DFT results

Q: What does r²SCAN+SOC give for orthorhombic TiWB (space group Cmcm)?
A: The electronic density of states near the Fermi level (within about 0.2 eV) is 0.469 states/eV per atom.

Q: What does DFT-LDA give for Li2InBr3 (space group P-4m2) (at 4 GPa)?
A: The computed bandgap is 2.25 eV.

Task: estimate the r2SCAN meta-GGA result for cubic Y₆AlSnC₂ (space group Fm3̄m).
Answer: computed bandgap 0.00 eV

Q: What does MS2 give for rhombohedral NaLaSe₂ (space group R3̄m)?
A: The cell volume per atom is 28.2 Å^3/atom.

Task: estimate the DD-RSH-CAM result for orthorhombic osmium tetraphosphide (OsP₄) (space group C222₁).
Answer: computed bandgap 1.21 eV
When OsP4 (r, CdP4 type, P21/c) is measured, the band gap is 0.4 eV (powder, 300 to 500 K, thermal gap, twice the resistivity activation energy, resistivity vs temperature).

Task: estimate the HISS result for hexagonal Mg₃Rh₂PtIn₃ (space group P6̄2m).
Answer: cell volume per atom 17.5 Å^3/atom

Task: estimate the MACE-MPA-0 (machine-learned potential) result for orthorhombic LaYGaSn (space group Amm2).
Answer: formation energy from the elements -0.72 eV/atom

Task: estimate the HSE06 hybrid DFT result for tetragonal BaRh₂Sb₂ (space group I4/mmm).
Answer: bulk modulus 68 GPa

Q: What does PET-MAD-S 1.6+D3(BJ) (machine-learned potential) give for triclinic KCdSbBrCl₅ (space group P1)?
A: The cell volume per atom is 30.5 Å^3/atom.

Q: What does DFT-LDA give for tetragonal CuGa₂AsS₂ (space group I4̄m2)?
A: The cell volume per atom is 19.5 Å^3/atom.

Task: estimate the DFT (PBEsol) result for KAuSe (space group Pnma).
Answer: cell volume per atom 32.4 Å^3/atom
Experiment gives KAuSe (Cmcm) a volume of 29.27 Å³/atom (diffraction).

Task: estimate the rVV10 result for trigonal HfPt₂Se₄Te₂ (space group P3̄m1).
Answer: bulk modulus 44 GPa